Computed values

crystal	space group	case	method	remark	result	lab value
CrMnO2F2	Cmmm	-	MS-PBEl	-	density of states within about 0.2 eV of the Fermi energy 0.066 states/eV per atom; spin polarization around the Fermi energy 100 %; highest spin magnetic moment among all atomic sites 3.778 μ_B	-
Cu3Au-type Mn<sub>3</sub>Ge	-	+1.6% biaxial strain parallel to (111), zero out-of-plane strain	DFT (PBEsol)	-	density of states within about 0.2 eV of the Fermi energy 1.196 states/eV per atom; mean Fermi velocity ⟨v<sub>F</sub>⟩ 1.808 10⁵ m/s; spin polarization around the Fermi energy 55.04 %; highest spin magnetic moment among all atomic sites 1.720 μ_B; strain-induced change in total energy 8.711 meV/atom; mean in-plane normal stress in the tension-positive convention 7.427 GPa	unstrained Mn3Ge (Pm-3m): ordered moment 0.87 μB (powder, for Mn, saturation magnetisation per Mn)
MnTe	P4<sub>2</sub>/mnm, No. 136	at the lattice parameters of ZnTe	DFT (PBEsol)	-	density of states within about 0.2 eV of the Fermi energy 0.607 states/eV per atom; spin polarization around the Fermi energy -15.37 %; highest spin magnetic moment among all atomic sites 3.583 μ_B	unstrained MnTe (NiAs type, P63/mmc): ordered moment 5 μB (for Mn)
BaAu<sub>2</sub>Ge	P6<sub>3</sub>/mmc, No. 194	-	hybrid DFT (HSE06)	-	density of states within about 0.2 eV of the Fermi energy 0.334 states/eV per atom	-
FeGaAl	Pmmm	-	WC	-	density of states within about 0.2 eV of the Fermi energy 0.716 states/eV per atom; mean Fermi velocity ⟨v<sub>F</sub>⟩ 3.805 10⁵ m/s; highest spin magnetic moment among all atomic sites 0.000 μ_B	-
TiMoAs<sub>2</sub>	Pmc2<sub>1</sub>, No. 26	-2% [001] uniaxial strain	DFT (PBEsol)	-	density of states within about 0.2 eV of the Fermi energy 0.410 states/eV per atom; strain-induced change in total energy 3.908 meV/atom; uniaxial tensile stress (negative in compression) -3.741 GPa	-
Ta<sub>2</sub>W<sub>2</sub>Cu	I4/mmm, No. 139	-	r²SCAN+rVV10	-	density of states within about 0.2 eV of the Fermi energy 0.609 states/eV per atom	-
Sc<sub>3</sub>N	R-3c, No. 167	-	mBEEF	doubtful: the average over energy may be far from the value at the Fermi level itself, and can even change the other way	density of states within about 0.2 eV of the Fermi energy 1.220 states/eV per atom	-
hexagonal ZrO	-	+1.5% biaxial strain parallel to (0001), zero out-of-plane strain	MGGAC	-	density of states within about 0.2 eV of the Fermi energy 0.028 states/eV per atom	-
Sr<sub>2</sub>RuCuZn<sub>6</sub>	C2/m, No. 12	+3% biaxial strain parallel to (001), zero out-of-plane strain	DFT (PBEsol)	-	density of states within about 0.2 eV of the Fermi energy 0.471 states/eV per atom; strain-induced change in total energy 14.52 meV/atom; mean in-plane normal stress in the tension-positive convention 3.572 GPa	-
ZrIrCo	Imma, No. 74	-	DFT (r2SCAN)	-	density of states within about 0.2 eV of the Fermi energy 1.084 states/eV per atom	-
Sc<sub>3</sub>CoPt<sub>2</sub>	P4/mmm, No. 123	-	DFT-LDA	-	density of states within about 0.2 eV of the Fermi energy 0.632 states/eV per atom; spin polarization around the Fermi energy -4.48 %; highest spin magnetic moment among all atomic sites 0.346 μ_B	-
Nb<sub>2</sub>Mn<sub>3</sub>Al	P4/mmm, No. 123	-	DFT (r2SCAN)	-	density of states within about 0.2 eV of the Fermi energy 0.740 states/eV per atom; spin polarization around the Fermi energy -1.60 %; highest spin magnetic moment among all atomic sites 3.086 μ_B	-
FeTi<sub>2</sub>Ga<sub>2</sub>	P4/mbm, No. 127	+3% equibiaxial strain in (001)	DFT-LDA	-	density of states within about 0.2 eV of the Fermi energy 0.663 states/eV per atom; spin polarization around the Fermi energy 4.42 %; highest spin magnetic moment among all atomic sites 1.522 μ_B	-
Ni3Sn	Fm-3m	-	hybrid DFT (HSE06)	-	density of states within about 0.2 eV of the Fermi energy 0.427 states/eV per atom; mean Fermi velocity ⟨v<sub>F</sub>⟩ 7.855 10⁵ m/s	-
CdSnS	P3m1, No. 156	+2.4% equibiaxial strain in (0001)	DFT-LDA	-	density of states within about 0.2 eV of the Fermi energy 0.318 states/eV per atom; mean Fermi velocity ⟨v<sub>F</sub>⟩ 6.583 10⁵ m/s	-
MgSnSe<sub>2</sub>	P4/mmm, No. 123	-	WC	-	density of states within about 0.2 eV of the Fermi energy 0.073 states/eV per atom	-
SrAu<sub>5</sub>Zn	I-4m2, No. 119	pressurized to 2.5 GPa	DFT (PBEsol)	doubtful	density of states within about 0.2 eV of the Fermi energy 0.404 states/eV per atom	-
elpasolite Cs<sub>2</sub>KCoF<sub>6</sub>	-	-	DFT (PBEsol)	-	density of states within about 0.2 eV of the Fermi energy 0.828 states/eV per atom; spin polarization around the Fermi energy -100 %; highest spin magnetic moment among all atomic sites 3.091 μ_B	-
TiTe<sub>2</sub>	P6<sub>3</sub>mc, No. 186	-	rSCAN	-	density of states within about 0.2 eV of the Fermi energy 0.442 states/eV per atom	-
Mo3Rh	Pm-3n	+0.75% biaxial strain in the (110) plane	DFT (r2SCAN)	-	density of states within about 0.2 eV of the Fermi energy 1.243 states/eV per atom; strain-induced change in total energy 2.082 meV/atom; mean in-plane normal stress in the tension-positive convention 3.022 GPa	-
Pd<sub>3</sub>S	Cmcm, No. 63	-1.5% [100] uniaxial strain	v2-sregTM	-	density of states within about 0.2 eV of the Fermi energy 0.374 states/eV per atom	-
Fe<sub>3</sub>Zn	Fm-3m, No. 225	-	optPBE-vdW	-	density of states within about 0.2 eV of the Fermi energy 1.060 states/eV per atom; mean Fermi velocity ⟨v<sub>F</sub>⟩ 2.090 10⁵ m/s; spin polarization around the Fermi energy -60.58 %; highest spin magnetic moment among all atomic sites 2.397 μ_B	-
InBi	P4/nmm, No. 129	+3% equibiaxial strain in (100)	DFT (PBEsol)	-	density of states within about 0.2 eV of the Fermi energy 0.279 states/eV per atom; mean in-plane normal stress in the tension-positive convention 1.425 GPa	-